Computed values

crystal & space group & case & observed & functional & result \\
\hline
fluorite hafnium(II) hydride & Fm-3m, no. 225 & - & HfH2 (I4/mmm): volume = 8.77 Å³/atom (diffraction) & DFT (LDA) & V/N 8.4 Å^3/atom \\
CaZnO2 & P3m1 & +2% biaxial strain in the (0001) plane & - & rigid-ion Morse (force field) & V/N 11.5 Å^3/atom \\
CaCu5-type lanthanum pentanickel & - & - & band gap = 0 eV (a metal, no gap) & LAK & theoretical bandgap energy 0.00 eV \\
InBi & Immm & +1% uniaxial strain along [100] & unstrained InBi (P4/nmm): volume = 29.88 Å³/atom (diffraction) & DFT (PBEsol) & V/N 29.2 Å^3/atom \\